Simulation summary

Task: estimate the hybrid DFT (HSE06) result for a neutral Zr-on-Au antisite in ZrAuIn in P63/mmc (36-atom cell, from the pure elements) (remark: doubtful: it includes the strain energy of another functional's geometry).
Answer: energy of formation 1.81 eV

Task: estimate the SevenNet-l3i5 (machine-learned potential) result for Al1 Pd2 Y3 in P4/mmm, tetragonal.
Answer: E_form -0.73 eV per atom

Task: estimate the PET-OMat-S (machine-learned potential) result for tungsten incorporated on the silicon sublattice (site 1 of 2) in 4H-SiC (1/16 substitution).
Answer: ΔE_sub 3.77 eV

Q: What does DFT (r2SCAN) give for BaMgGa3 in I-4m2?
A: The E_form is -0.45 eV per atom.

Q: What does DFT (r2SCAN) give for Ag2 Bi2 Sr1 in P4/nmm, tetragonal?
A: The E_form is -0.38 eV per atom.

Q: What does hybrid DFT (HSE06) give for mercury incorporated on the bismuth sublattice in Bi2 Ge1 Te4 in R3̄m, rhombohedral (x_Hg = 7.14%)?
A: The calculated largest E_g near the Fermi energy is 1.134 eV and the calculated HOMO-LUMO gap is 0.000 eV.
Measurements on undoped Bi2 Ge1 Te4 (R-3m) find a band gap of 0.2 eV.

Task: estimate the DFT (PBEsol) result for the (11-20) surface of BeCd4SSe4 in R3m (6.2 Å film).
Answer: surface energy σ 0.33 J/m^2

Q: What does DFT (PBEsol) give for the Ag1 Mg1 Sr1 (001) surface in Pnma, orthorhombic (8.8 Å thick)?
A: The surface energy σ is 0.70 J/m^2.

Q: What does DFT (PBEsol) give for Fe2 Ni3 V1 in P4/mmm, tetragonal?
A: The electronic density of states near the Fermi level (within about 0.4 eV) is 0.894 states/eV per atom, the spin polarization near the Fermi level is -12.52 % and the maximum atom-resolved spin moment is 2.475 Bohr magnetons.

Q: What does MS0 give for the Bi1 Mg1 O3 (112̄0) surface in R3̄, rhombohedral (5.6 Å thick) (remark: doubtful: it includes the strain energy of another functional's geometry)?
A: The surface energy σ is 0.53 J/m^2.

Task: estimate the BEEF-vdW result for the Fe6 Ge2 Si1 (101̄0) surface in P6̄2m, hexagonal (22.3 Å thick).
Answer: net magnetic moment μ 1.38 Bohr magnetons per atom

Q: What does DFT (LDA) give for the Mo1 Sb2 Y6 (101̄0) surface in P6̄2m, hexagonal (21.0 Å thick)?
A: The calculated VBM–CBM gap is 0.00 eV.

Q: What does DFT (r2SCAN) give for Ag substituting for Sn in ZnSnSb2 in I-42d (1 in 8)?
A: The ΔE_sub is 1.38 eV.

Task: estimate the hybrid DFT (HSE06) result for a (010) film of BeZnS2 (about 7 Å thick ({110} on the underlying cubic axes)).
Answer: IP 6.99 eV

Task: estimate the hybrid DFT (HSE06) result for antimony incorporated on the zinc sublattice (site 5 of 5) in ordered Mg₀.₃₇₅Zn₀.₆₂₅S₀.₆₂₅Te₀.₃₇₅ in P3m1, trigonal (1/15 substitution).
Answer: calculated largest E_g near the Fermi energy 0.872 eV, total spin magnetic moment of the cell 1 Bohr magnetons and maximum atom-resolved spin moment 0.416 Bohr magnetons

Task: estimate the PET-MAD-S 1.6 (machine-learned potential) result for C1 S3 Sc4 in Cmmm, orthorhombic.
Answer: bulk modulus B 100 GPa